{"compound": "monoclinic La2NiRhO6", "space_group": "P2_1/c", "method": "r²SCAN", "remark": "the magnetic order is undecided", "largest site-resolved magnetic moment [μ_B]": 1.62, "magnetisation μ0M [T]": 0.29, "absolute DOS spin polarization at EF [%]": 100, "energy by which FM order is favored over the best competing order [meV per magnetic atom]": 2}
{"compound": "orthorhombic LiEuAs", "space_group": "Pnma", "method": "PBE", "largest site-resolved magnetic moment [μ_B]": 6.80, "magnetisation μ0M [T]": 1.24, "absolute DOS spin polarization at EF [%]": 100, "energy by which FM order is favored over the best competing order [meV per magnetic atom]": 24}
{"compound": "monoclinic CoB2O4", "space_group": "C2/c", "method": "r²SCAN+U", "largest site-resolved magnetic moment [μ_B]": 2.62, "magnetisation μ0M [T]": 0.00, "energy by which FM order is favored over the best competing order [meV per magnetic atom]": -5}
{"compound": "triclinic NaFeF3", "space_group": "P-1", "expt.": "NaFeF3 (Pnma): ordered moment 4.246 μB (for Fe, 2 K, neutron powder diffraction)", "method": "r²SCAN+U", "largest site-resolved magnetic moment [μ_B]": 3.44, "magnetisation μ0M [T]": 0.72, "energy by which FM order is favored over the best competing order [meV per magnetic atom]": 0.0}
{"compound": "tetragonal Sr2MgIrO6", "space_group": "I4/m", "method": "r²SCAN+rVV10", "largest site-resolved magnetic moment [μ_B]": 1.11, "magnetisation μ0M [T]": 0.00, "energy by which FM order is favored over the best competing order [meV per magnetic atom]": -86}
{"compound": "tetragonal Be2MnF6", "space_group": "I4/mmm", "method": "r²SCAN+U", "remark": "the magnetic order is undecided", "largest site-resolved magnetic moment [μ_B]": 4.11, "magnetisation μ0M [T]": 0.00, "energy by which FM order is favored over the best competing order [meV per magnetic atom]": 0.0}
{"compound": "monoclinic VTe2", "space_group": "C2/m", "method": "r²SCAN", "remark": "the magnetic order is undecided", "largest site-resolved magnetic moment [μ_B]": 1.55, "magnetisation μ0M [T]": 0.18, "absolute DOS spin polarization at EF [%]": 55, "energy by which FM order is favored over the best competing order [meV per magnetic atom]": 0.0}
{"compound": "V5Al2B4", "space_group": "Immm", "method": "r²SCAN", "largest site-resolved magnetic moment [μ_B]": 2.19, "magnetisation μ0M [T]": 0.00, "absolute DOS spin polarization at EF [%]": 0.0, "energy by which FM order is favored over the best competing order [meV per magnetic atom]": -101.1}